Simulation summary

[DFT-r2SCAN] Hf₂MnNi [Immm, #71]: volume per atom = 15.6 A^3/atom
[DFT-r2SCAN] Mg₂Si₂PSbAs₂ [C2, #5], -1.5% biaxial strain parallel to (001): volume per atom = 23.8 A^3/atom
[DFT-HSE06] IrSbTe [P213]: volume per atom = 21.9 A^3/atom
[DFT-r2SCAN] AlSi₅Mo₂Ru₄ [I4/mmm, #139]: volume per atom = 12.9 A^3/atom
[DFT-PBEsol] Ga₂AlAsSb₂ [Imm2, #44]: volume per atom = 26.6 A^3/atom
[PET-OMat-S (machine-learned potential)] AlB₃N₄ [P4̄3m, #215], 4 GPa: volume per atom = 7.0 A^3/atom
[DFT-r2SCAN] hexagonal ZnTe [P6₃mc, #186], -2.4% biaxial strain parallel to (101̄0): volume per atom = 27.7 A^3/atom; vs measured: unstrained ZnTe (P63mc): volume 27.59 Å³/atom (diffraction)
[DFT-HSE06] CuGaTe2 [R-3m]: volume per atom = 22.5 A^3/atom
[PBEsol+D3] Al₂BAs₃ [P3m1, #156], +1% biaxial strain parallel to (0001): volume per atom = 19.9 A^3/atom
[WC] AlLaZnIn₂ [I4mm, #107]: volume per atom = 22.7 A^3/atom
[DFT-r2SCAN] corundum-type V2O3 [R-3c]: volume per atom = 10.0 A^3/atom; vs measured: volume 9.86 Å³/atom (diffraction)
[r2SCAN+D4] CuBC₄N₄ [P4̄3m, #215]: volume per atom = 15.5 A^3/atom